formula	symmetry	system	functional	result	lab value
MgCdSn2P4	I-4	-	r2SCAN+rVV10	lattice thermal conductivity along the most conductive direction at 300 K (BTE, r2SCAN) 14.53 W/(m K)	-
4H-silicon carbide	P6_3mc, No. 186	-	hybrid DFT (HSE06)	calculated band gap E_g 3.14 eV	band gap = 3.26 eV (4H polytype)
Ba2HgS3	Pnma, No. 62	-	r2SCAN+rVV10 with the gap of HSE06, with independent particles	largest principal value of the long-wavelength refractive index n_∞ 2.42; single-oscillator energy E_0 5.4 eV	-
MgBeSn2P4	I-4	-	HSE06 with spin-orbit coupling where it matters, at 300 K	HSE06 electron DOS mass 0.49 m₀	-
ordered InSb0.5P0.5	I-42d, No. 122	-	DFT (r2SCAN)	lattice thermal conductivity along the most conductive direction at 300 K (BTE, r2SCAN) 14.10 W/(m K)	-
ternary skutterudite Ge3Ir2Se3	R-3, No. 148	-	DFT (r2SCAN)	electronic dielectric constant 13.57	-
Sr2Ca2Sb2O	I4/mmm	-	phonons at Γ and the response to a field (r2SCAN+rVV10)	zero-frequency dielectric constant ε(0) given to AMSET 17.1; effective polar-optical-phonon (POP) energy 27 meV	-
MnTi2O4	Fd-3m, No. 227	-	DFT (r2SCAN)	density 4.56 g/cm3; decomposition energy ΔE_d (compound minus competing phases) 38 meV/atom; atomisation energy per atom 6.23 eV/atom	density = 4.48 g/cm³ (spinel, X-ray density)
Tm4Ir7Ge6	Im-3m	-	DFT (r2SCAN)	formation energy -0.99 eV/atom	-
zirconium monogermanide	Cmcm, No. 63	(010)-oriented surface	DFT (r2SCAN)	surface formation energy 1.18 J/m2	-
FeNbTe3	P21/m	(100) surface	r2SCAN+rVV10	surface formation energy 0.18 J/m2	-
Sr4ZrN4	P-1	(011) surface	DFT (r2SCAN)	surface formation energy 0.86 J/m2	-
YCu4Al2	I4/mmm, No. 139	-	DFT (r2SCAN)	average volume per atom 14.7 A^3/atom	-
Sc5Ru	C2/m, No. 12	-	G0W0 from r2SCAN	G0W0 quasiparticle lifetime of electrons 2 eV above the Fermi level 3.7 fs; single-shot GW inelastic MFP of excited electrons at 2 eV 0.5 nm; single-shot GW inelastic MFP of excited electrons at 5 eV 0.213 nm; quasihole lifetime at 2 eV from one-shot GW 4.5 fs; hole IMFP at 2 eV (G0W0) 0.7 nm	-
Hf5Al3C	P6_3/mcm, No. 193	(11-22)-oriented surface	DFT (r2SCAN)	surface formation energy 2.03 J/m2	-
Pr2Rh2Cu	Cmce	-	DFT (r2SCAN)	incompressibility 103 GPa	-